Calculated properties

crystal	symmetry	case	theory	remark	result	measured
VPdGa2	P4/mmm	-	DFT-HSE06	-	calculated band-gap energy 0.00 eV	-
Ta2NbSi2	P4/mbm	-	DFT-r2SCAN	-	intrinsic resistivity at 300 K 45.4 μΩ·cm	-
HfAl2Mn3	P4/mmm	-	TASK	-	density of states N(E) averaged over approximately E_F ± 0.2 eV 0.552 states/eV per atom; DOS spin polarization near E_F -39.78 %; largest on-site spin moment 3.700 μ_B	-
Zn3V2O8	P-1	-	DFT-PBEsol	-	harmonic average of the effective mass of holes over crystal directions 2.097 m0; G_Hill 28.64 GPa; Young's modulus E in the Hill approximation 75.82 GPa; VRH Poisson's ratio 0.324; polycrystalline longitudinal sound velocity 4.982 km/s	-
ordered In0.5Al0.5As0.25Sb0.75	P-4m2	in the unit cell of In2Al2PSb3	DFT-r2SCAN	without LO-TO splitting	top zone-centre optical mode 340 1/cm	-
Rb2MgGeTe4	I-42m	under biaxial strain of -0.8% in the (100) plane	DFT-HSE06	-	calculated band-gap energy 1.61 eV	-
Sr2NbO4	I4/mmm	-	DFT-PBEsol	-	incompressibility 141 GPa	-
zincblende BP	-	under biaxial strain of -3% in the (110) plane	PET-OMat-S (machine-learned potential)	-	lattice thermal conductivity at 300 K, averaged over x, y and z 552.2 W/m-K; Tr(κ_L)/3 at 300 K with zero isotopic mass variance 630.3 W/m-K	unstrained BP (zincblende, F-43m): thermal conductivity 4.6 W/(cm K)
MgZrZn	P4/nmm	-	N12	-	elastic tensor component C33 100.5 GPa; elastic tensor component C44 69.95 GPa; VRH Poisson's ratio 0.248; polycrystalline longitudinal sound velocity 5.080 km/s; transverse elastic wave velocity in the polycrystal 2.939 km/s; Debye temperature from elastic constants 363.1 K	-
ordered AuGaSe1.5S0.5	Pm	-	r2SCAN+D3(BJ)	-	cell volume per atom 24.2 Å^3/atom	-
Hf3Se2	I4/mmm	uniaxial [110] strain of +0.5%	r2SCAN+D3(BJ)	-	lowest zone-center optical phonon frequency (negative if imaginary) 72.90 1/cm	-
TeS2	R-3m	-	rVV10	-	cell volume per atom 25.6 Å^3/atom	-
LaPt4Pd	F-43m	-	PET-MAD-S 1.6 (machine-learned potential)	-	heat of formation -0.75 eV atom⁻¹	-
ordered CdSe0.2Te0.8	R3m	-	DFT-PBEsol	-	harmonic average of the effective mass of holes over crystal directions 0.124 m0	-
Mg3Sc3Au2	P-62m	-	DFT-HSE06	-	density of states N(E) averaged over approximately E_F ± 0.2 eV 0.616 states/eV per atom	-
α-PbO2-type GeO2	Pbcn	+1.8% shear strain between [001] and [010]	rigid-ion Morse (force field)	-	lowest zone-center optical phonon frequency (negative if imaginary) 188.9 1/cm	-
RbIBr2	P63/mmc	-	DFT-HSE06	doubtful	harmonic average of the effective mass of holes over crystal directions 2.172 m0	-
NiCu2Sn2	P-6m2	+1.2% shear strain between [1-100] and [0001]	DFT-PBEsol	without LO-TO splitting	top zone-centre optical mode 248 1/cm	-
Hf2Pd	I4/mmm	-	PET-OMAD-S (machine-learned potential)	-	cell volume per atom 18.9 Å^3/atom	volume 19.48 Å³/atom (diffraction)
Ir4Ni	Immm	-	mBEEF	-	density of states N(E) averaged over approximately E_F ± 0.2 eV 1.103 states/eV per atom	-
ScAlN2	P4/nmm	-	DFT-PBEsol	doubtful: two programs disagree under PBEsol	lowest zone-center optical phonon frequency (negative if imaginary) 164.2 1/cm	-
VW2	I4/mmm	-	optB88-vdW	-	cell volume per atom 15.1 Å^3/atom	-
Cd5ZnSeS3Te2	Cm	-	DFT-HSE06	-	lowest zone-center optical phonon frequency (negative if imaginary) 35.65 1/cm	-
TiVInC	P63mc	-	DFT-PBEsol	-	cell volume per atom 13.8 Å^3/atom	-
In4Ga3P3As4	R3m	uniaxial [0001] strain of +1.5%	PET-OMat-S (machine-learned potential)	-	strain energy 1.877 meV per atom; σ (uniaxial, tension positive) 1.555 GPa	-
RbLiTe	P4/nmm	-	Hartree-Fock	-	calculated E_g^dir 8.538 eV	-
Mo3In	P4/mmm	-	SOGGA	-	elastic tensor component C13 156.6 GPa; elastic tensor component C33 228.9 GPa; elastic tensor component C44 110.9 GPa; VRH Poisson's ratio 0.316; polycrystalline longitudinal sound velocity 5.448 km/s; transverse elastic wave velocity in the polycrystal 2.828 km/s	-
cubic double perovskite Sr2AlTaO6	-	-	DFT (LDA)	-	calculated band-gap energy 3.55 eV	-
MgMnCo4Au2N2	I4/mmm	-	HISS	-	cell volume per atom 12.7 Å^3/atom	-
YV2Al4	I4/mmm	in the unit cell of YNb2Al4	DFT-r2SCAN	-	⟨d_NN⟩ 2.748 Å; mean bond length between the V site and its 10 nearest neighbours 2.820 Å	-
CaAg2Te2	P-3m1	-	DFT-PBEsol	-	Debye temperature from elastic constants 167.3 K	-
Ba2Ca2IBr7	Cm	on the lattice of Sr2Ca2IBr7	r2SCAN+D3(BJ)	-	lowest zone-center optical phonon frequency (negative if imaginary) 17.63 1/cm	-